DFT results

ordered Zn$_{0.25}$Cd$_{0.75}$Te (P1, #1) / DFT (PBEsol) / average distance d$_{avg}$ from Cd to the 4 nearest atoms: 2.816 Å
Sr$_5$N$_2$S$_2$ (C2/m, #12), (010)-oriented surface, 4.9-Å-thick slab / hybrid DFT (HSE06) / VBM depth below vacuum: 3.5 eV
rhombohedral Bi2Te3 (R-3m), Sc substituting for Bi, 1 in 14 / r²SCAN+rVV10 / theoretical largest E$_g$ near the Fermi energy: 0.990 eV / theoretical energy of the lowest unoccupied state relative to the highest occupied state: 0.990 eV; vs observed: undoped Bi2Te3 (R-3m): band gap = 0.15 eV (300 K)
V$_5$Se$_4$ (I4/m, #87) / HSE12s / density of electronic states g(E) within roughly 0.4 eV on either side of the Fermi level: 0.415 states/eV per atom
Mn$_3$Al$_2$B$_2$ (Cmmm, #65), neutral antisite aluminum on the manganese sublattice (AlMn) (6-fold site), supercell of 35 atoms / DFT (PBEsol) / density of electronic states g(E) within roughly 0.4 eV on either side of the Fermi level: 0.642 states/eV per atom / spin polarization near the Fermi level: -26.83 % / cell spin magnetic moment: 7.953 μB / maximum spin magnetic moment on a single atom: 1.660 μB
MgZn$_5$Se$_2$Te$_4$ (P3m1, #156), neutral antisite magnesium on the selenium sublattice (MgSe) (site 2 of 2), supercell of 36 atoms / RS-DDH (remark: doubtful: the moment doesn't fit the electron count, so bands are partly filled on this k-mesh) / theoretical largest E$_g$ near the Fermi energy: 0.500 eV / theoretical energy of the lowest unoccupied state relative to the highest occupied state: 0.000 eV / cell spin magnetic moment: 1.5 μB / maximum spin magnetic moment on a single atom: 0.123 μB
PtS$_2$ (P6$_3$mc, #186), two-dimensional (2D) nanosheet, 4-layer slab / HSE06+D3(BJ) / theoretical VBM–CBM gap: 1.7 eV; vs observed: PtS2 (1T layered, P-3m1): band gap = 1.03 eV (few layers, film, 3.8 nm, 77 K, STS)
YPt$_4$Ge (Pmma, #51), (001)-oriented surface, 20.5-Å-thick slab / PET-OMAD-S (machine-learned potential) / surface energy γ: 0.9 J/m^2
La$_2$PtPd, slab model of the (11$\bar{2}$0) surface, parent-cubic {110} orientation, thickness of about 8 Å, with replacement of the outermost lanthanum by lutetium / hybrid DFT (HSE06) / theoretical VBM–CBM gap: 0.0 eV
Sc$_2$BiTe (R$\bar{3}$m, #166), (11$\bar{2}$0)-oriented surface, 6.2-Å-thick slab / BEEF-vdW / vacuum work function: 3.9 eV
Pd$_6$NiIn$_5$ (Immm, #71), (001)-oriented surface, 19.4-Å-thick slab / DFT (PBEsol) / vacuum work function: 4.5 eV
Nb$_6$VAl (Pm$\bar{3}$, #200), hafnium atom occupying a vanadium lattice site (Hf$_\text{V}$), 1 of 4 replaced / DFT (PBEsol) / substitution energy: 0.2 eV
W$_4$Mo$_2$C$_3$ (Cm, #8), (010)-oriented surface, 4.5-Å-thick slab / hybrid DFT (HSE06) / theoretical VBM–CBM gap: 0.0 eV
ordered GaSe$_{0.5}$S$_{0.5}$ (R3m, #160), two-dimensional (2D) nanosheet, 2-layer slab / DFT-LDA / energy of cleavage: 0.1 J/m^2
ZrSnTe4 (P2/m), sheet, 2 layers / rMS-RPBEl / vacuum work function: 5.2 eV
InVO$_4$, slab model of the (001) surface, thickness ~7 Å, Se replacing the outermost O atoms / DFT-LDA / vacuum work function: 5.1 eV
Rb$_2$MgCl$_2$Br$_2$ (I4/mmm, #139), (100)-oriented surface, 5.0-Å-thick slab / DFT (PBEsol) / surface energy γ: 0.2 J/m^2
Hf3NiGe2 (Pnma), (100) surface, 10.6 Å film / HISS / vacuum work function: 4.3 eV
Pd3Ag2S (P4132), (001) surface, 7.2 Å film / DFT (r2SCAN) / density of electronic states g(E) within roughly 0.2 eV on either side of the Fermi level: 0.502 states/eV per atom
Cd$_4$HgS$_3$Te$_2$ (Cm, #8), (010)-oriented surface, 6.5-Å-thick slab / HISS / VBM depth below vacuum: 6.3 eV
Sr$_3$Mn$_2$FeO$_9$ (P3m1, #156) / DFT (r2SCAN) / a: 5.387 Å / lattice parameter c: 6.592 Å
La3Co (Pnma) / r²SCAN+rVV10 / formation energy from the elements: 0.0 eV per atom
SrPt$_2$ZnIn (I$\bar{4}$m2, #119), neutral antisite platinum on the indium sublattice (PtIn), supercell of 25 atoms / DFT (r2SCAN) / average displacement of first-nearest-neighbor atoms away from the defect site: -0.065 Å / max. displacement of host atoms: 0.142 Å
WMoCrC$_3$ (P$\bar{6}$, #174) / hybrid DFT (HSE06) / density of electronic states g(E) within roughly 0.4 eV on either side of the Fermi level: 0.172 states/eV per atom
Ca2AuCuP2 (P-6m2), neutral P vacancy (next to 3 Cu), 24-atom cell / HISS / density of electronic states g(E) within roughly 0.4 eV on either side of the Fermi level: 0.201 states/eV per atom
Ti$_2$RhPtCu$_2$Al$_2$ (P$\bar{4}$m2, #115), neutral antisite aluminum on the copper sublattice (AlCu) (site 2 of 2), supercell of 32 atoms / hybrid DFT (HSE06) / density of electronic states g(E) within roughly 0.4 eV on either side of the Fermi level: 0.367 states/eV per atom
double perovskite Ba$_2$HoTaO$_6$, (110)-oriented surface, 11.9-Å-thick slab / hybrid DFT (HSE06) / theoretical VBM–CBM gap: 3.5 eV
Ga$_2$BN$_3$ (Imm2, #44), (100)-oriented surface, 8.8-Å-thick slab / DFT (PBEsol) / theoretical lowest direct band-gap energy E$_{dir}$: 2.268 eV
Hf$_2$CoNi$_6$ (C2/m, #12) / HISS / total magnetic moment per atom: 0.4 μ_B/atom
Ca$_3$UO$_6$ (R$\bar{3}$, #148), scandium atom occupying a calcium lattice site (ScCa), 1 of 12 replaced / DFT (PBEsol) / a: 9.528 Å / lattice parameter c: 11.29 Å / average bond length at the dopant site (6 nearest neighbors): 2.170 Å / relative change in volume per atom: -1.405 %
SrFe$_2$NAs (Cmcm, #63), (100)-oriented surface, 5.8-Å-thick slab / hybrid DFT (HSE06) / total magnetic moment per atom: 1.2 μ_B/atom
SrSnS$_2$ (P2$_1$/m, #11) / hybrid DFT (HSE06) / cell volume per atom: 27 Å³/atom